Calculated properties

At the WC level, tetragonal Y2Rh5P2 [No. 123] (remark: doubtful) shows a density of states within about 0.2 eV of the Fermi energy of 0.475 states/eV per atom. At the HSE06 hybrid DFT level, monoclinic BeAs2 [No. 15] (pressure: 12 GPa) shows a calculated E_g of 0.92 eV. According to MACE-MPA-0 (machine-learned potential), 1T''-niobium ditelluride ((010) biaxial strain, ε = +3%) has a volume per atom of 29.1 Å³/atom. As measured, unstrained NbTe2 (C2/m) has a volume of 26.20 Å³/atom (diffraction). According to GLLB-SC, β-cristobalite silica [No. 122] (strained +2.25% in shear between [100] and [001]) has a CBM effective mass of 0.60 m_e. As measured, SiO2 (amorphous) has an electron mass of 0.5 m_e (film, tunnelling effective mass, thermally grown thin oxide, Fowler-Nordheim tunnelling). According to r2SCAN+D3(BJ), monoclinic C6N6O3 [No. 14] has a volume per atom of 13.0 Å³/atom. In the lab, it shows a volume of 13.90 Å³/atom (293 K, diffraction). According to r2SCAN meta-GGA, monoclinic Sr2HfSbO6 [No. 14] has an average nearest-neighbor distance at the 6-coordinate Sb site of 2.131 Å. According to EAM (force field), Ta3W3Ti2 [Immm] (at 8 GPa) has a volume per atom of 16.4 Å³/atom. According to PET-OMat-S (machine-learned potential), orthorhombic Ba2Mg6Si2Ge [No. 38] has a volume per atom of 26.2 Å³/atom. At the PET-MAD-S 1.6 (machine-learned potential) level, monoclinic LiAg3Cd2Ge2S4Se4 [No. 5] shows a K_0 of 47 GPa. According to r2SCAN+D3(BJ), SiF4 [C2/c] (+2% biaxial strain in the (001) plane, other dimensions held) (remark: doubtful) has a reciprocal of the direction-averaged inverse hole effective mass of 7.199 m_e. At the PBEsol+DMFT level, tetragonal ScTiFe2C [No. 123] shows a maximum long-time d-shell magnetic moment in the paramagnetic phase of 0.502 μB, a largest unscreened (instantaneous) d-shell local moment of 1.840 μB and a QP mass enhancement of 1.445. According to DFT (PBEsol), orthorhombic Cu3Ag2Zn [No. 65] (in the unit cell of Au3Ag2Zn) has a density of states within about 0.4 eV of the Fermi energy of 0.320 states/eV per atom.